First-principles data

MoSCl3 (#2) by LDA -> maximum atom-resolved spin moment 0.910 Bohr magnetons
Rb4Zn2PbSn (#38), neutral vacant Sn site (Va_Sn), 32-atom cell by LDA -> maximum atom-resolved spin moment 0.000 Bohr magnetons
MgCoO3 (#148), (0001) surface, 9.0 Å film by r2SCAN -> maximum atom-resolved spin moment 0.688 Bohr magnetons
Cu15IrAl16O32 (#166) by Hartree-Fock -> maximum atom-resolved spin moment 1.456 Bohr magnetons
CeSb (Fm-3m), (001) surface, 15.7 Å film by LDA (VWN) -> maximum atom-resolved spin moment 0.789 Bohr magnetons
NpCl4 (neptunium tetrachloride) (#141), (110) surface, 8.7 Å film by PBEsol -> maximum atom-resolved spin moment 3.353 Bohr magnetons
Co2TiO4 (cobalt orthotitanate) (#74) by TASK (remark: not the ground state) -> maximum atom-resolved spin moment 2.717 Bohr magnetons [lab value: Co2TiO4 (alloy, Fd-3m): ordered moment = 2.11 μB (for Co, 1.6 K, neutron powder diffraction)]
EuHgPb (P63mc), (10-10) surface, 4.3 Å film by r2SCAN -> maximum atom-resolved spin moment 6.628 Bohr magnetons
Np2Se5 (#137), (001) surface, 5.2 Å film by rVV10 (remark: doubtful: the k-mesh, or the interpolation on it, may be too coarse) -> maximum atom-resolved spin moment 3.437 Bohr magnetons
Nb2VS6 (#162) by HISS -> maximum atom-resolved spin moment 2.199 Bohr magnetons
CsScMnBr6 (#149) by rSCAN -> maximum atom-resolved spin moment 4.548 Bohr magnetons
Mg2MnI6 (#162), atomically thin sheet, 1 layer by HISS -> maximum atom-resolved spin moment 4.734 Bohr magnetons
VSnPt2Se8 (C2/m), sheet, 2 layers by HSE06 -> maximum atom-resolved spin moment 1.359 Bohr magnetons
PbBi3Fe3TiO12 (#1) by SCAN+rVV10 (remark: not the ground state) -> maximum atom-resolved spin moment 4.073 Bohr magnetons
Li2CrCl4 (#15) by PBEsol (remark: not the ground state) -> maximum atom-resolved spin moment 3.485 Bohr magnetons
α-TeVO4 by BEEF-vdW -> maximum atom-resolved spin moment 0.992 Bohr magnetons
Ag2MnCr2S6 (#12), (010) surface, 5.1 Å film by PBEsol+SOC -> maximum atom-resolved spin moment 3.092 Bohr magnetons, highest atom-resolved orbital moment mL in absolute value 0.004 Bohr magnetons
MoInO4 (#14), (001) surface, 3.6 Å film by TASK -> maximum atom-resolved spin moment 0.865 Bohr magnetons
Ca4FeO5 (#87), (100) surface, 3.7 Å film by r2SCAN -> maximum atom-resolved spin moment 3.499 Bohr magnetons
Mn2SnF6 (#162), (11-20) surface, 5.5 Å film by r²SCAN+rVV10 -> maximum atom-resolved spin moment 4.286 Bohr magnetons
α-copper pyroarsenate by LDA (remark: not the ground state) -> maximum atom-resolved spin moment 0.000 Bohr magnetons
K2IrO4 (C2/m), neutral Ir vacancy, 28-atom cell by r2SCAN (remark: doubtful: differences from other cells or methods may come from unequal k-meshes, smearings or other settings) -> maximum atom-resolved spin moment 0.979 Bohr magnetons
KFeMo2O8 (#164) by PBEsol -> maximum atom-resolved spin moment 3.883 Bohr magnetons
Mg2Cr2O7 (#12) by r²SCAN+rVV10 -> maximum atom-resolved spin moment 0.904 Bohr magnetons